Calculated properties

Formula & Symmetry & expt. & Theory & Mean atomic volume [Å³ per atom] \\
\hline
Hf$_{2}$Ti$_{2}$C$_{3}$N & R$\bar{3}$m & - & GGA-PBEsol & 10.9 \\
Na$_{4}$SiCN$_{4}$ & C2/m & - & HSE12s & 14.4 \\
Hf$_{3}$Ti$_{5}$C$_{2}$N$_{4}$ & P1 & - & r²SCAN & 12.0 \\
AgIBr$_{2}$ & C2/m & - & r²SCAN & 31.8 \\
Mg$_{8}$Ta$_{3}$NbO$_{18}$ & P3 & - & HSE & 10.7 \\
Ti$_{4}$MnCo & P2/m & - & GGA-PBEsol & 13.8 \\
cubic ReO3 & Pm-3m & volume 13.02 Å³/atom (diffraction) & r²SCAN & 13.3 \\
Ti$_{2}$Mo$_{2}$C$_{3}$ & P$\bar{1}$ & - & HSE & 11.2 \\